DFT results

DFT (PBE) run on monoclinic Mg5SnO6 (magnesium tin oxide) (space group C2/m, #12) finished: volume = 10.9 A^3/atom
r2SCAN meta-GGA run on BaSr2Ti3O9 (space group P4/mmm) finished: density = 5.424 g/cm^3, mean nearest-neighbour distance = 2.124 Å, a = 3.942 Å, cell length c = 11.82 Å, mean bond length between the Ti site and its 6 nearest neighbours = 1.971 Å
DFT-LDA run on cubic KAlO2, at the lattice parameters of RbAlO2 finished: theoretical electronic band gap = 2.72 eV
SevenNet-l3i5+D3(BJ) (machine-learned potential) run on rhombohedral BaTiO3 (space group R3m, #160) finished: energy relative to the Amm2 phase = -0.30 meV/atom
PET-OMAD-S (machine-learned potential) run on trigonal RbLiCu2Te2 (rubidium lithium copper telluride) (space group P-3m1, #164) finished: E_f = -0.54 eV/atom
r2SCAN meta-GGA run on tetragonal SbO2 (space group P4_2/mnm, #136), at the lattice parameters of BiO2 finished: mean nearest-neighbour distance = 2.233 Å, mean bond length between the Sb site and its 6 nearest neighbours = 2.239 Å
DFT (PBEsol) run on CoSi2 (space group P4/mmm) finished: volume = 12.3 A^3/atom [observed: CoSi2 (Fm-3m): volume 12.87 Å³/atom (diffraction)]
DFT (PBEsol) run on tetragonal CsKAgInCl6 (space group P4/nmm, #129) finished: E_f = -1.36 eV/atom
MACE-MPA-0 (machine-learned potential) run on orthorhombic AlB3N3P (space group Pmm2, #25) (remark: doubtful: it includes the strain energy of another functional's geometry) finished: E_f = -0.54 eV/atom
DFT (PBEsol) run on Co3PdSi8 (space group Pmmm) finished: E_f = -0.52 eV/atom
PET-MAD-S 1.6 (machine-learned potential) run on Ta3WC4 (space group C2/c) finished: transverse sound velocity v_t of the polycrystalline aggregate = 3.216 km s⁻¹, θ_D from elastic constants = 480.4 K
r2SCAN meta-GGA run on hexagonal MgCd2S3 (magnesium cadmium sulfide) (space group P6_3mc, #186), +2% (10-10) biaxial strain finished: theoretical electronic band gap = 1.77 eV